{"compound": "rhombohedral Li₂BiSbO₆", "space_group": "R3, no. 146", "system": "(0001) biaxial strain, ε = +0.8%", "method": "PET-OMAD-S (machine-learned potential)", "volume [Å³ per atom]": 12.1}
{"compound": "rhombohedral SrTiO₃", "space_group": "R3m, no. 160", "method": "rigid-ion Morse (force field)", "remark": "doubtful", "volume [Å³ per atom]": 12.1, "experimental value": "SrTiO3 (Pm-3m): volume = 11.85 Å³/atom (diffraction)"}
{"compound": "monoclinic ordered Ga₁.₅Al₀.₅O₃", "space_group": "Cm, no. 8", "method": "CHGNet 0.3.0 (machine-learned potential)", "volume [Å³ per atom]": 10.7}
{"compound": "InScN2", "space_group": "Pna21", "method": "DFT-PBEsol", "volume [Å³ per atom]": 14.8}
{"compound": "trigonal W₂Mo₂Se₇Te", "space_group": "P3m1, no. 156", "system": "(0001) biaxial strain, ε = +1%", "method": "SevenNet-0+D3(BJ) (machine-learned potential)", "volume [Å³ per atom]": 21.0}
{"compound": "hexagonal Co₂MoVP₄", "space_group": "P-6m2, no. 187", "system": "uniaxial [0001] strain of +1.5%", "method": "MACE-MPA-0 (machine-learned potential)", "volume [Å³ per atom]": 12.7}
{"compound": "trigonal ordered In₀.₇₅Ga₀.₂₅Se", "space_group": "P3m1, no. 156", "system": "uniaxial [1-100] strain of -1.5%", "method": "MACE-MPA-0+D3(BJ) (machine-learned potential)", "volume [Å³ per atom]": 28.7}
{"compound": "TaNbO5", "space_group": "C2/m", "system": "at 3 GPa", "method": "CHGNet 0.3.0 (machine-learned potential)", "volume [Å³ per atom]": 14.1}
{"compound": "tetragonal NaTaO₃", "method": "DFT-PBE", "volume [Å³ per atom]": 12.3, "experimental value": "NaTaO3 (Pnma): volume = 11.74 Å³/atom (diffraction)"}
{"compound": "cubic PbZrO₃", "space_group": "Pm-3m, no. 221", "method": "DFT-PBE", "volume [Å³ per atom]": 14.7, "experimental value": "PbZrO3 (Pbam): volume = 14.25 Å³/atom (300 K, diffraction)"}
{"compound": "orthorhombic TiVCu₂", "space_group": "Pmm2, no. 25", "method": "optB86b-vdW", "volume [Å³ per atom]": 13.2}
{"compound": "trigonal CdHgZn₂S₄", "space_group": "P3m1, no. 156", "method": "Stillinger-Weber (force field)", "volume [Å³ per atom]": 22.2}
{"compound": "orthorhombic Ca₄FeTaO₈", "space_group": "Cmmm, no. 65", "method": "SevenNet-l3i5 (machine-learned potential)", "volume [Å³ per atom]": 13.3}
{"compound": "Ge2Sb2Te5", "space_group": "Cm", "system": "+2% uniaxial strain along [001]", "method": "MACE-MPA-0 (machine-learned potential)", "volume [Å³ per atom]": 32.8}
{"compound": "hexagonal ThIrZn", "space_group": "P-62m, no. 189", "method": "MACE-MPA-0 (machine-learned potential)", "volume [Å³ per atom]": 20.5}
{"compound": "Ta2Si4C3Ge3", "space_group": "P3m1", "method": "rev-vdW-DF2", "volume [Å³ per atom]": 15.2}
{"compound": "hexagonal SbNbTe₄", "space_group": "P-6m2, no. 187", "system": "uniaxial [1-100] strain of +2.4%", "method": "PBE+D3(BJ)", "volume [Å³ per atom]": 27.8}
{"compound": "Pb3WO5BrCl", "space_group": "Cmcm", "system": "-2% biaxial strain in the (010) plane", "method": "PET-OMat-S (machine-learned potential)", "volume [Å³ per atom]": 19.7}
{"compound": "monoclinic InGaSSe", "space_group": "Pm, no. 6", "system": "uniaxial [100] strain of -0.75%", "method": "SevenNet-l3i5+D3(BJ) (machine-learned potential)", "volume [Å³ per atom]": 25.6}
{"compound": "layered LiTiO₂", "system": "uniaxial [1-100] strain of +0.8%", "method": "DFT-PBEsol", "volume [Å³ per atom]": 8.9}
{"compound": "CdZnTe2", "space_group": "R3m", "method": "Stillinger-Weber (force field)", "volume [Å³ per atom]": 31.0}
{"compound": "hexagonal Sc₂Fe₃Si", "space_group": "P6₃/mmc, no. 194", "method": "DFT-PBE", "volume [Å³ per atom]": 14.1}
{"compound": "B2 TiAl", "method": "DFT (LDA)", "volume [Å³ per atom]": 15.2}
{"compound": "trigonal SnWSeTe₃", "space_group": "P3m1, no. 156", "system": "at 1 GPa", "method": "rev-vdW-DF2", "volume [Å³ per atom]": 26.5}
{"compound": "hexagonal AgAl", "space_group": "P-6m2, no. 187", "system": "(0001) biaxial strain, ε = +1%", "method": "EAM (force field)", "remark": "doubtful: it relaxed to a cell whose proportions differ from the given one's by over 8%", "volume [Å³ per atom]": 17.1, "experimental value": "unstrained AgAl (R-3m): volume = 17.18 Å³/atom (diffraction)"}
{"compound": "L12 Pd₃Au", "system": "(110) biaxial strain, ε = -1%", "method": "PET-OMAD-S (machine-learned potential)", "volume [Å³ per atom]": 15.0}
{"compound": "trigonal LiCrS₂", "space_group": "P-3m1, no. 164", "method": "vdW-DF-cx", "remark": "not the ground state", "volume [Å³ per atom]": 15.6, "experimental value": "volume = 15.57 Å³/atom (diffraction)"}
{"compound": "rhombohedral PbTi₂HfO₆", "space_group": "R32, no. 155", "method": "SevenNet-0 (machine-learned potential)", "volume [Å³ per atom]": 12.0}
{"compound": "tetragonal CsRbPdHgI₆", "space_group": "I-4m2, no. 119", "method": "MACE-MPA-0 (machine-learned potential)", "volume [Å³ per atom]": 45.6}
{"compound": "TaNbWC3", "space_group": "P3m1", "system": "-1.5% biaxial strain in the (0001) plane", "method": "DFT (r2SCAN)", "volume [Å³ per atom]": 10.7}
{"compound": "Pb2ZrTiO6", "space_group": "Amm2", "system": "+0.75% biaxial strain in the (001) plane", "method": "SevenNet-0 (machine-learned potential)", "volume [Å³ per atom]": 14.4}
{"compound": "tetragonal Ba₂TaSnO₆", "space_group": "P4/mmm, no. 123", "method": "MACE-MPA-0 (machine-learned potential)", "volume [Å³ per atom]": 15.3}